Ba2ZrPbO6 (P4/mmm, No. 123) by PET-OMat-S (machine-learned potential) → mean atomic volume 15.8 Å3/atom
Y2Sc5AlN8 (P4/mmm, No. 123) by PET-MAD-S 1.6 (machine-learned potential) (remark: without LO-TO splitting) → highest-frequency Γ mode without LO–TO splitting 645 cm-1
Na2CdPbO4 (I-4m2), at 3 GPa by GGA-PBEsol → unit cell dimension a 4.610 Å, lattice constant c 9.460 Å, calculated density 7.098 g cm⁻³, ⟨d_NN⟩ 2.215 Å, Pb-site bond length averaged over the 6 nearest neighbours 2.233 Å
Ti2SSe3, freestanding sheet, uniaxial strain of -0.75% in the sheet plane, transverse to the shortest primitive vector by DFT-LDA → E_vac − E_F 5.59 eV
wurtzite AlSb by PBE+D3 → lowest q = 0 optical phonon frequency ν_opt (minus sign if imaginary) 48.37 cm-1
Hf5S6Se4 (P-3m1, No. 164), P-3m1 ordering, 10% unlike pairs by PBE+D3(BJ) → mean atomic volume 22.6 Å3/atom
GeSc2TiO6 (R3, No. 146), under biaxial strain of -1% in the (0001) plane by DFT-LDA → mean atomic volume 11.3 Å3/atom
zincblende InAs (F-43m, No. 216), biaxially strained by -2.4% in the (001) plane, cell otherwise fixed by GGA-PBE (remark: without LO-TO splitting) → highest-frequency Γ mode without LO–TO splitting 212 cm-1 [measured: unstrained InAs (F-43m): highest zone-centre phonon = 214.8 cm⁻¹]
Sn3Ge3N8 (R3, No. 146) by r²SCAN → mean atomic volume 13.1 Å3/atom
CoCrGe2 (P21, No. 4), under uniaxial strain of -3% in the [001] direction, other dimensions fixed by GGA-PBE → total magnetic moment per atom 0.22 μ_B/atom
TlSbZr2O6 (Amm2) by GGA-PBEsol → effective mass of electrons 0.37 m_0
cubic double perovskite Sr2AlSbO6, pressure: 5 GPa by GGA-PBE → mean atomic volume 11.8 Å3/atom
TiPdSi2 (Pmc21, No. 26), biaxially strained by +1% in the (100) plane, cell otherwise fixed by GGA-PBEsol → density of states within about 0.2 eV of the Fermi energy 0.435 states/eV per atom, total energy per atom referenced to zero strain 2.384 meV/atom, mean in-plane stress (negative in compression) 3.064 GPa
BaSrTi2O6 (P4/mmm, No. 123) by GGA-PBEsol → mean atomic volume 12.1 Å3/atom
TiSiO4 (P2, No. 3), under biaxial strain of +1.2% in the (001) plane by r2SCANh → theoretical electronic band gap 5.12 eV
1T-TiSe2 by PBE+D3(BJ) (remark: without LO-TO splitting) → highest-frequency Γ mode without LO–TO splitting 313 cm-1
Hf2TaCN2 (Pm, No. 6) by PET-MAD-S 1.6 (machine-learned potential) (remark: without LO-TO splitting) → highest-frequency Γ mode without LO–TO splitting 644 cm-1
Sc2GaAl3N6 (Cm, No. 8) by GGA-PBE → mean atomic volume 9.8 Å3/atom
HfO2 (P42/nmc) by DFT-LDA → theoretical electronic band gap 4.55 eV [measured: HfO2 (monoclinic, P21/c): band gap = 5.8 eV]
SbBN2 (P-3m1, No. 164) by DFT-LDA → mean atomic volume 13.3 Å3/atom
thiospinel CuNi2S4 by SevenNet-0 (machine-learned potential) → polycrystalline longitudinal sound velocity 5.651 km/s, shear sound speed (polycrystalline) 2.549 km/s, Debye temperature from elastic constants 343.1 K
SnGeSi2O8 (P2/m, No. 10), biaxially strained by +1.5% in the (001) plane, cell otherwise fixed by rigid-ion Morse (force field) → total energy per atom referenced to zero strain 8.187 meV/atom, mean in-plane stress (negative in compression) 9.004 GPa
B4P2AsSb (Pmm2) by r²SCAN → theoretical electronic band gap 0.81 eV
ZnCl2 (R-3m, No. 166) by HSE06@PBE → theoretical electronic band gap 5.66 eV